Computed values

Calculations on ilmenite-type ZnGeO3 (space group R-3) with rigid-ion Morse (force field) yield a volume of 10 Å³ per atom.

With PBEsol, we obtain for orthorhombic YWC2 (space group Pnma) a volume of 13 Å³ per atom.

Calculations on tetragonal B2AsP (space group P-4m2) with HSE06 yield a volume of 13 Å³ per atom.

With PBEsol, we obtain for tetragonal Y2PdGa (space group P4/mmm) a volume of 21 Å³ per atom.

With PET-OMat-S (machine-learned potential), we obtain for Ba2LuWO6 (space group Fm-3m) a volume of 15 Å³ per atom.

Calculations on triclinic Sn2SiGe3Se12 (space group P1) with PBEsol yield a volume of 27 Å³ per atom.

Calculations on monoclinic Pd3Ag2Sn (space group P2/m) with PET-OMat-S (machine-learned potential) yield a volume of 17 Å³ per atom.

Calculations on orthorhombic Cu2ReCo3Si3 (space group Amm2) with MACE-MPA-0 (machine-learned potential) (remark: doubtful: it relaxed to a cell whose proportions differ from the given one's by over 8%) yield a volume of 12 Å³ per atom.

Calculations on tetragonal MgAg2GeTe4 (space group I-42m) with r2SCAN yield a volume of 32 Å³ per atom.

Calculations on orthorhombic FePtCu (space group Imm2) with MACE-MPA-0 (machine-learned potential) yield a volume of 13 Å³ per atom.

With r²SCAN+D3(BJ), we obtain for NbCoTe2 (space group Cmce) a volume of 22 Å³ per atom. In experiments on NbCoTe2 (Cmce), the volume is 22.05 Å³/atom (diffraction).

With r²SCAN+D3(BJ)-ATM, we obtain for LuCuO3 (space group Pnma) a volume of 11 Å³ per atom.